{"compound": "LaY", "space_group": "R3m", "method": "rev-vdW-DF2", "calculated VBM–CBM gap [eV]": 0.00, "observed": "LaY (phase not stated): band gap = 0 eV (a metal, no gap)"}
{"compound": "TiAu2", "space_group": "I4/mmm", "system": "(100) surface, 3.4 Å film", "method": "GGA-PBEsol", "average DOS within approximately ±0.2 eV of the Fermi level [states/eV per atom]": 1.018, "maximum atom-resolved spin moment [μ_B]": 0.000}
{"compound": "monoclinic NiRuGe2 (100) surface", "space_group": "P2_1", "system": "9.5 Å film", "method": "PET-OMat-S (machine-learned potential)", "E_surf [J/m^2]": 1.34}
{"compound": "rhombohedral Al5P3N2 (11-20) surface", "space_group": "R3m", "system": "5.4 Å film", "method": "r²SCAN", "electron affinity [eV]": 4.50}
{"compound": "trigonal ordered Cd0.5Zn0.5Se0.5Te0.5", "space_group": "P3m1", "system": "vanadium replacing Zn (next to 1 Se and 3 Te), 1 in 8", "method": "GGA-PBE", "substitutional energy [eV]": 1.39}
{"compound": "tetragonal Al2CdSe4", "space_group": "I4_1/amd", "method": "HSE06@PBE", "calculated widest gap in the density of states around E_F [eV]": 2.384, "calculated energy gap between occupied and unoccupied states [eV]": 2.384, "observed": "Al2CdSe4 (I-4): band gap = 3.08 eV (13 K, optical energy gap)"}
{"compound": "alpha-PbF2 (010) surface", "space_group": "Pnma", "system": "9.6 Å film", "method": "HSE06@PBE", "calculated min. direct gap [eV]": 5.572, "observed": "bulk PbF2 (cubic, Fm-3m): band gap = 5.0 eV"}
{"compound": "VCrAs2", "space_group": "Pmc21", "system": "P substituting for As (next to 2 As, 2 Cr and 4 V), 25% P", "method": "r²SCAN", "remark": "doubtful: the average over energy may be far from the value at the Fermi level itself, and can even change the other way", "average DOS within approximately ±0.4 eV of the Fermi level [states/eV per atom]": 0.728}
{"compound": "trigonal ordered Ga0.5Al0.5N (11-20) surface", "space_group": "P3m1", "system": "6.3 Å film", "method": "GGA-PBEsol", "electron affinity [eV]": 3.64}
{"compound": "tetragonal MnLiAs", "space_group": "P4/nmm", "method": "GGA-PBE", "remark": "not the ground state; doubtful: it includes the strain energy of another functional's geometry", "ΔH_f [eV atom⁻¹]": -0.31}
{"compound": "trigonal VS2", "space_group": "P-3m1", "system": "two-dimensional (2D) nanosheet, 3 layers", "method": "r2SCAN+rVV10", "average DOS within approximately ±0.2 eV of the Fermi level [states/eV per atom]": 0.737}
{"compound": "orthorhombic ordered WS1.5Te0.5", "space_group": "Pmn2_1", "system": "Br replacing Te, 1 in 4", "method": "optB88-vdW", "remark": "doubtful: it includes the strain energy of another functional's geometry", "substitutional energy [eV]": 0.34}
{"compound": "monoclinic CsSbO2 (001) surface", "space_group": "C2/c", "system": "7.1 Å film", "method": "BLYP+D3", "electron affinity [eV]": 1.56}
{"compound": "In4Te2SeS", "space_group": "Pm", "system": "sheet, 1 layer", "method": "LDA", "cleavage energy E_cl [J/m^2]": 0.20}
{"compound": "orthorhombic WTiGe2Si2 (110) surface", "space_group": "F222", "system": "8.2 Å film", "method": "rev-vdW-DF2", "work function φ [eV]": 4.28}
{"compound": "trigonal La2O2Se (11-20) surface", "space_group": "P-3m1", "system": "8.1 Å film", "method": "MACE-MPA-0 (machine-learned potential)", "E_surf [J/m^2]": 0.79}
{"compound": "tetragonal PbSnTe2", "space_group": "P4/mmm", "method": "GGA-PBE", "bulk modulus K [GPa]": 40}
{"compound": "trigonal ordered Cd0.5Zn0.5O (11-20) surface", "space_group": "P3m1", "system": "10.1 Å film", "method": "r²SCAN", "ionization potential [eV]": 5.76}
{"compound": "monoclinic TiSc2SiO7", "space_group": "Cm", "method": "rigid-ion Morse (force field)", "cell volume per atom [Å³/atom]": 12.5}
{"compound": "rhombohedral ordered Cd0.4Hg0.2Zn0.4S", "space_group": "R3m", "method": "GGA-PBE", "electron band mass [mₑ]": 0.10}
{"compound": "Al2InN3", "system": "thin film exposing the (11-20) face, about 10 Å thick (on the ordered crystal's own axes), with Sc for the outermost In", "method": "GGA-PBE", "electron affinity [eV]": 2.97}
{"compound": "brookite TiO2 (010) surface", "system": "9.2 Å film", "method": "GGA-PBE", "electron affinity [eV]": 5.38, "observed": "TiO2 (rutile, P42/mnm): electron affinity = 4 eV"}
{"compound": "hexagonal InN", "method": "LDA", "lattice parameter a [Å]": 3.498, "unit-cell parameter c [Å]": 5.654, "theoretical density [g/cc]": 7.139, "average nearest-neighbor distance ⟨d_NN⟩ [Å]": 2.133, "shortest nearest-neighbor distance [Å]": 2.133, "observed": "a = 3.54, c = 5.705 Å (hexagonal), density = 6810 kg/m³ (wurtzite, 300 K)"}
{"compound": "rhombohedral ordered Ga0.5Al1.5O3", "space_group": "R3", "system": "Ge replacing Ga, 1 in 4", "method": "GGA-PBEsol", "total magnetization of the cell [μ_B]": 0.975, "maximum atom-resolved spin moment [μ_B]": 0.252}